Computed values

Crystal  Space group  System  Theory  Remark  Result  lab value
Zr2CrPt  Cmmm  -  vdW-DF2  -  net magnetic moment μ 0.1 μ_B/atom  -
HfNa2BaSe3S  Cm, #8  -  BEEF-vdW  -  harmonic average of the effective mass of holes over crystal directions 1.023 m₀  -
Ta4Ni5Ir3  C2/m  -  PBEsol  -  longitudinal sound velocity v_l (polycrystalline) 5.008 km s⁻¹; transverse sound velocity v_t of the polycrystalline aggregate 2.586 km s⁻¹; Debye temperature derived from elastic moduli 360.5 K  -
RuTa3N4  P-6m2, #187  -  HSE06  doubtful: it includes the strain energy of another functional's geometry  ΔH_f -0.6 eV/atom  -
YRhCoP2  I-4m2  -  PBEsol  not the ground state  lowest optical phonon frequency at Γ (imaginary shown as negative) 128.2 1/cm  -
Zr2Hf3Ir  R-3m  -  HSEsol  -  lowest optical phonon frequency at Γ (imaginary shown as negative) 52.02 1/cm  -
AlZnMgBa2  Cm, #8  -  r²SCAN  -  density of states within about 0.4 eV of the Fermi energy 0.671 states/eV per atom; max. Γ phonon freq. (computed cell) 279.6 1/cm; excess enthalpy over a mechanical mixture of Immm Ba2Zn2Al and Immm Ba2Mg2Al 19.46 meV/atom  -
KRb3Cl4F4  Amm2  -  PBEsol  -  static relative permittivity 9  -
BeZn2CdSe4  P-42m  -  MACE-MPA-0 (machine-learned potential)  -  compression modulus 57 GPa  -
Zn2HgCd3Te6  Cm, #8  (100)-plane biaxial strain: +3%, cell clamped out of plane  rev-vdW-DF2  -  computed band gap E_g 0.2 eV  -
zinc metagermanate (ZnGeO3)  R-3c, #167  -  PBEsol  -  single-crystal elastic constant C33 134.2 GPa; single-crystal elastic constant C44 27.60 GPa; Voigt-Reuss-Hill Poisson ratio ν_VRH 0.364; longitudinal sound velocity v_l (polycrystalline) 5.520 km s⁻¹; transverse sound velocity v_t of the polycrystalline aggregate 2.551 km s⁻¹; Debye temperature derived from elastic moduli 384.6 K  -
AgRuGa  Pmmm  -  SevenNet-l3i5 (machine-learned potential)  -  lowest optical phonon frequency at Γ (imaginary shown as negative) 66.80 1/cm  -
magnesium indium telluride (MgIn2Te4)  P-42m, #111  -  BLYP  -  lowest optical phonon frequency at Γ (imaginary shown as negative) 45.84 1/cm  -
Ir2RhNi  I-4m2  -  r²SCAN  -  average volume per atom 13 Å³ per atom  -
InGaSb2  P3m1  -  mBEEF  -  average volume per atom 32 Å³ per atom  -
AgCuCa10  I4/mmm, #139  -  PBEsol  -  longitudinal sound velocity v_l (polycrystalline) 3.994 km s⁻¹; transverse sound velocity v_t of the polycrystalline aggregate 2.189 km s⁻¹; Debye temperature derived from elastic moduli 224.1 K  -
ErKTe2  R-3m, #166  -  PBEsol  -  average volume per atom 34 Å³ per atom  volume 34.06 Å³/atom (diffraction)
Sc2ZrPdPt2  C2/c  -  PBEsol  -  transverse sound velocity v_t of the polycrystalline aggregate 2.092 km s⁻¹; Debye temperature derived from elastic moduli 265.9 K  -
ordered Mg0.25Cd0.5Zn0.25Se  Cm, #8  -  PBEsol  -  computed band gap E_g 1.0 eV  -
PtCoCaO6  P312, #149  lattice parameters set to CaIrPtO6 values  PBEsol  -  net magnetic moment μ 0.3 μ_B/atom  -
Y4AsP2Se  P2/m, #10  (001) in-plane biaxial strain of +0.75%  HSE06  -  average volume per atom 24 Å³ per atom  -
4H-silicon carbide  -  under an applied pressure of 5 GPa  mBJ  -  computed lowest direct bandgap 4.362 eV  SiC (3C, F-43m) at ambient pressure: smallest direct gap 6.0 eV (298 K)
ordered Sr0.25Ca0.75O2  P2, #3  -  MS2  doubtful: it includes the strain energy of another functional's geometry  excess enthalpy over a mechanical mixture of C2/c SrO2 and C2/c CaO2 14.03 meV/atom  -
Ni2SiO4  Fd-3m  +0.8% biaxial strain in the (110) plane  TASK  -  computed band gap E_g 2.2 eV  -